Experiment gives FeSi2 (Cmce) a band gap of 0.85 eV (β, direct). HSEsol predicts that β-iron disilicide has a calculated band gap of 1.64 eV.
HSE06 predicts that DyNiSb [F-43m] (remark: 4f levels left out) has a calculated least direct gap of 1.55 eV.
Experiment gives RuSb2 (Pnnm) a Debye temperature of 359 K (single crystal, calorimetric, specific heat). PBEsol gives marcasite-type RuSb2 [Pnnm] a longitudinal speed of sound of 5.18 km/s, a transverse speed of sound of 3.05 km/s and a Debye temperature of 360 K.
Measurements on Ni2P (P-62m) find a formation enthalpy of -44 kcal/mol (298 K). vdW-DF2 predicts that transjordanite (dinickel phosphide) has a formation energy of -0.23 eV/atom.
BEEF-vdW predicts that Cd4As2I3 [Pa-3] has a formation energy of -0.38 eV/atom.
In the lab, ZnS (F-43m) shows a bulk modulus of 77.1 GPa (cubic). r2SCAN, Reuss's bound at 300 K gives cubic zinc monosulfide a bulk modulus of 76 GPa.
r2SCAN, corrected for spin-orbit coupling predicts that Tl3PS4 (thallium tetrathiophosphate) [Pnma] has a formation energy of -0.47 eV/atom.
As measured, ZrSiO4 (I41/amd) has a refractive index of 1.95 (zircon, average) and a size of the birefringence of 0.059 (zircon, at 589 nm, high type). HSE06+D3 predicts that ZrSiO4 [I41/amd] (remark: of the electrons alone, at long wavelengths) has a refractive index of 1.92 and a birefringence of 0.0515.